Computed values

cubic thorium(IV) oxide, element: Th / PBEsol, harmonic / minimum PBEsol ω_opt at Γ (< 0 if imaginary) 280 cm⁻¹ / PBEsol wavenumber of the highest mode at q = 0 with no LO-TO correction 450 cm⁻¹ / min ωph(q) over cell-doubling q (PBEsol, < 0 if imaginary) 96 cm⁻¹ / most negative phonon frequency (PBEsol, 0 if no imaginary modes) 0 cm⁻¹ / ω_max (PBEsol phonons) 586 cm⁻¹ / ⟨ωph⟩ from PBEsol 303 cm⁻¹; vs experimental value: highest zone-centre phonon = 465.7 cm⁻¹ (Raman)
inverse spinel dimagnesium titanate [Imma] / r2SCAN+rVV10 / formation energy -3.18 eV per atom; vs experimental value: Mg2TiO4 (Fd-3m): formation enthalpy = -2164 kJ/mol (298 K)
Be2Rh4CaGe2 [I4/mmm] / r2SCAN meta-GGA / bulk elastic modulus 139 GPa
BiPb3Cs3 [P-1] / r2SCAN meta-GGA / density 5.70 g cm⁻³ / cohesive energy of the solid 2.26 eV per atom